First-principles data

With B3LYP, we obtain for O2Ti (space group P42/nmc) (fixed ZrO2 cell) a theoretical direct gap Eg,dir of 3.840 eV. As measured, unstrained O2Ti (anatase, I41/amd) has a smallest direct gap of 3.98 eV (experiment quoted from earlier work).
Calculations on open-framework Si (Si24) (space group Cmcm) ((001)-plane biaxial strain: -0.75%) with HSE06 yield a theoretical direct gap Eg,dir of 1.151 eV. Experiment gives unstrained Si (Cmcm) a smallest direct gap of 1.51 eV (single crystal, optical absorption).
Calculations on OSn (space group Pmn21) (strained +0.75% in shear between [001] and [100]) with HSE06@PBE yield a theoretical direct gap Eg,dir of 2.555 eV. Measurements on unstrained OSn (P4/nmm) find a smallest direct gap of 2.27 eV.
With r²SCAN, we obtain for olivine Mg2O4Si (uniaxial [100] strain of -0.75%) a theoretical direct gap Eg,dir of 5.680 eV. Experiment gives unstrained Mg2O4Si (forsterite, Pnma) a band gap of 8.7 eV (300 K, normal-incidence specular reflectance).
With GGA-PBE, we obtain for layered hexagonal NSc a theoretical direct gap Eg,dir of 1.184 eV. Measurements on NSc (rock-salt, Fm-3m) find a smallest direct gap of 2.1 eV.
Calculations on β-N4Si3 with HSE06@PBE yield a theoretical direct gap Eg,dir of 6.115 eV. Measurements on N4Si3 (Fd-3m) find a band gap of 4.85 eV (powder, soft X-ray emission and absorption).
Calculations on K3P (space group P63/mmc) with PBE0 yield a theoretical direct gap Eg,dir of 1.597 eV.
With RPBE, we obtain for AlO3Sc (space group R3c) (uniaxial [0001] strain of -3.6%) a theoretical direct gap Eg,dir of 4.568 eV.
With GGA-PBE, we obtain for a sheet of WMoO4 a theoretical direct gap Eg,dir of 1.713 eV.
With revPBE+D3(BJ), we obtain for InGa3Al2N6 (space group P3m1) a theoretical direct gap Eg,dir of 0.830 eV.
With GFN1-xTB (tight binding), we obtain for 3C-SiC (space group F-43m) a theoretical direct gap Eg,dir of 3.830 eV. Experimentally, SiC (F-43m) has a smallest direct gap of 6.0 eV (3C, 298 K).
With HSE06@PBE, we obtain for SSeZn2 (space group P3m1) (uniaxial [11-20] strain of -0.75%) a theoretical direct gap Eg,dir of 2.366 eV.
With GGA-PBE, we obtain for ZrTiO4 (space group P21212) (-1.5% biaxial strain in the (010) plane) a theoretical direct gap Eg,dir of 2.658 eV. Experiment gives unstrained ZrTiO4 (alloy, Pbcn) a band gap of 3.65 eV (diffuse reflectance at room temperature).
With WC, we obtain for CdSSeZn (space group Pmm2) (uniaxially strained by +1.6% along [001], zero transverse strain) a theoretical direct gap Eg,dir of 0.662 eV. Measurements on Cd0.5Zn0.5S0.5Se0.5 (wurtzite, P63mc) find a band gap of 2.45 eV (film, 300 K, optical transmission).
Calculations on Al8As7Sb (space group Pmm2) with HSE06@PBE yield a theoretical direct gap Eg,dir of 1.683 eV.
Calculations on Cl8HfZr (space group P2) ((001)-plane biaxial strain: +3%) with rev-vdW-DF2 yield a theoretical direct gap Eg,dir of 3.511 eV.
With GGA-PBEsol, we obtain for Cl6Rb3Sc (space group Fm-3m) a theoretical direct gap Eg,dir of 4.136 eV.
With GGA-PBE, we obtain for cubic O3PbTi a theoretical direct gap Eg,dir of 1.662 eV.
With HSE06, we obtain for Ba2ZrTiO6 (space group Pmm2) (-0.75% uniaxial strain along [001]) a theoretical direct gap Eg,dir of 4.204 eV.
Calculations on AlN2Sc (space group R-3m) with HSEsol yield a theoretical direct gap Eg,dir of 2.661 eV.
With HSE06@PBE, we obtain for ClLi (space group P63mc) a theoretical direct gap Eg,dir of 7.295 eV. Experiment gives ClLi (NaCl structure, Fm-3m) a band gap of 9.5 eV (approximate value).
Calculations on SSeW (space group P-6m2) with GW (G₀W₀@PBE) (remark: doubtful) yield a theoretical direct gap Eg,dir of 1.451 eV. Experimentally, SSeW (alloy, P63/mmc) has an optical gap of 1.77 eV (1 layer, micro-photoluminescence peak).
Calculations on MgO ((111)-plane biaxial strain: +0.8%) with GLLB-SC yield a theoretical direct gap Eg,dir of 7.772 eV. In experiments on unstrained MgO (Fm-3m), the band gap is 7.77 eV (reflectance).
Calculations on Hf3O8Zr (space group P1) ((001)-plane biaxial strain: +1.5%) with GW (G₀W₀@PBE) yield a theoretical direct gap Eg,dir of 5.897 eV.